Task: estimate the PET-OMat-S (machine-learned potential) result for HfTiRhAu3 [P4mm, #99] (2 + 2 superlattice).
Answer: mean atomic volume 17.3 Å³ per atom

Q: What does SevenNet-l3i5 (machine-learned potential) give for Sc3BiSeS [Pmmn] (2 + 2 superlattice)?
A: The mean atomic volume is 21.7 Å³ per atom.

Q: What does mBEEF give for Ir2SiGeP2 [Pm] (1 + 1 superlattice) (remark: doubtful: the cell isn't fully relaxed)?
A: The mean atomic volume is 15.1 Å³ per atom.

Q: What does r²SCAN give for Hf2IrPdSi2 [Pmc21] (1 + 1 superlattice)?
A: The mean atomic volume is 15.8 Å³ per atom.

Q: What does SevenNet-l3i5 (machine-learned potential) give for β-MoB2 [R-3m]?
A: The mean atomic volume is 9.2 Å³ per atom.
When MoB2 (P6/mmm) is measured, the volume is 8.36 Å³/atom (diffraction).

Task: estimate the PET-OMat-S (machine-learned potential) result for Zr3Sn [P63/mmc, #194].
Answer: mean atomic volume 22.3 Å³ per atom
Experimentally, Zr3Sn (Pm-3n) has a volume of 22.31 Å³/atom (diffraction).

Q: What does PET-OMat-S (machine-learned potential) give for Nb2IrPtSi2 [Pmc21, #26] (1 + 1 superlattice)?
A: The mean atomic volume is 15.2 Å³ per atom.

Task: estimate the HSE06 result for ZrNiAuSi2 [I-4m2, #119].
Answer: mean atomic volume 15.2 Å³ per atom

Q: What does r²SCAN give for LiPdAu [P-4m2, #115] (2 + 2 superlattice)?
A: The mean atomic volume is 18.0 Å³ per atom.

Q: What does GGA-PBEsol give for chalcopyrite ZnSnP2 [I-42d]?
A: The mean atomic volume is 22.3 Å³ per atom.

Q: What does HSE06+D3 give for ordered Ba0.5Sr0.5At2 [P-3m1, #164] (2 + 2 superlattice)?
A: The mean atomic volume is 52.9 Å³ per atom.

Task: estimate the GGA-PBEsol result for CeAuGe [P63mc, #186].
Answer: mean atomic volume 21.7 Å³ per atom
In experiments on it, the volume is 22.79 Å³/atom (diffraction).

Task: estimate the GGA-PBEsol result for MoCrNi [Imma].
Answer: mean atomic volume 12.2 Å³ per atom

Q: What does rev-vdW-DF2 give for ZrTiSe2H2Br2 [R3m] (1 + 1 superlattice)?
A: The mean atomic volume is 17.9 Å³ per atom.

Q: What does r²SCAN give for LaSc3As2P2 [Cmmm, #65] (1 + 1 superlattice)?
A: The mean atomic volume is 22.0 Å³ per atom.

Task: estimate the PET-OMat-S (machine-learned potential) result for Fe2CoGe [F-43m, #216].
Answer: mean atomic volume 11.7 Å³ per atom

Q: What does r2SCAN0 give for ordered HgSe0.5S0.5 [P-4m2, #115] (1 + 1 superlattice)?
A: The mean atomic volume is 27.2 Å³ per atom.

Q: What does WC give for Co4CuAg [P4/mmm, #123] (1 + 1 superlattice)?
A: The mean atomic volume is 11.8 Å³ per atom.

Q: What does GGA-PBEsol give for Li2SiS3 [Cc, #9]?
A: The mean atomic volume is 19.4 Å³ per atom.

Task: estimate the GGA-PBEsol result for Ag3In [I4/mmm, #139].
Answer: mean atomic volume 17.7 Å³ per atom
Experimentally, Ag3In (Pm-3m) has a volume of 17.79 Å³/atom (diffraction).

Q: What does r²SCAN give for AgAuAl2S4 [P3m1, #156] (2 + 2 superlattice)?
A: The mean atomic volume is 18.3 Å³ per atom.

Task: estimate the EAM (force field) result for MgZrNi4 [F-43m, #216].
Answer: mean atomic volume 13.9 Å³ per atom

Q: What does PET-OMat-S (machine-learned potential) give for Fe3Si [Pm-3n, #223]?
A: The mean atomic volume is 11.4 Å³ per atom.
In experiments on Fe3Si (Fm-3m), the volume is 11.24 Å³/atom (diffraction).

Q: What does GGA-PBEsol give for Li4AgAuSb2 [P-4m2] (2 + 2 superlattice)?
A: The mean atomic volume is 17.4 Å³ per atom.